Simulation summary

## Mg2Si (Pnma), +1.6% uniaxial strain along [001]
PET-OMat-S (machine-learned potential) results
volume: 20 Å³/atom
experiment: unstrained Mg2Si (Fm-3m): volume = 21.34 Å³/atom (diffraction)

## MoTe8VW2 (P3m1, trigonal)
r²SCAN+rVV10 results
volume: 26 Å³/atom

## W4PdGaS8 (F-43m)
HSE06 hybrid DFT results
volume: 18 Å³/atom

## Cu4Pd5 (I4/mmm, tetragonal), biaxial ε_∥ = +2%, (100) plane
HSE06 hybrid DFT results
volume: 14 Å³/atom

## AsAuO2Zr4 (P-6m2, hexagonal)
MACE-MPA-0 (machine-learned potential) results
volume: 17 Å³/atom

## Cd2In2O5 (R3m, rhombohedral)
r2SCAN meta-GGA results
volume: 15 Å³/atom

## GdSb2Y (R-3m, rhombohedral)
GGA-PBEsol results
volume: 29 Å³/atom

## Ni5Ti (Cmmm, orthorhombic)
SevenNet-l3i5 (machine-learned potential) results
volume: 11 Å³/atom

## AlAsGaN (Pmm2, orthorhombic), ordered, space group Pmm2, 22% unlike pairs
GGA-PBEsol results
volume: 16 Å³/atom

## C26H12S8 (P-1), at 2 GPa
rVV10 results
volume: 11 Å³/atom
experiment: C26H12S8 (P-1) at ambient pressure: volume = 12.85 Å³/atom (113 K, diffraction)

## SrAl2O4 (P21)
GGA-PBEsol results
volume: 14 Å³/atom
experiment: volume = 13.71 Å³/atom (diffraction)

## ordered KTa0.5Nb0.5O3 (Fm-3m, cubic)
DFT-LDA results
volume: 12 Å³/atom

## Nb3Ru (Pm-3n, cubic)
r2SCAN meta-GGA results
volume: 17 Å³/atom

## C4H16Cl6N2Pt (Immm, orthorhombic), at a pressure of 4 GPa
HSE06+D3 results
volume: 11 Å³/atom

## BaPbTi2O6 (Amm2), +2.4% uniaxial strain along [010]
PET-OMAD-S (machine-learned potential) results
volume: 13 Å³/atom

## SeSn3Te5Zn3 (P2/m, monoclinic)
PET-OMAD-S (machine-learned potential) results
volume: 26 Å³/atom

## LiNbO3-type GeO3Zn, at a pressure of 4.5 GPa
rigid-ion Morse (force field) results
volume: 9 Å³/atom

## FLiPbSe (P4/nmm, tetragonal)
DFT-LDA results
volume: 18 Å³/atom

## CoGeRuZr (P42/mmc, tetragonal)
MACE-MPA-0 (machine-learned potential) results
volume: 15 Å³/atom

## InNZr3 (Pm-3m, cubic)
r2SCAN meta-GGA results
volume: 18 Å³/atom

## MgIn2SiSe6 (R-3)
SevenNet-l3i5 (machine-learned potential) results
volume: 24 Å³/atom

## Al2C2NbZr3 (P3m1, trigonal)
WC results
volume: 16 Å³/atom

## CoMnSi2Ti (I-4m2, tetragonal)
r2SCAN meta-GGA results
remark: doubtful
volume: 13 Å³/atom

## Au3Cu7 (C2/m, monoclinic)
GGA-PBEsol results
volume: 13 Å³/atom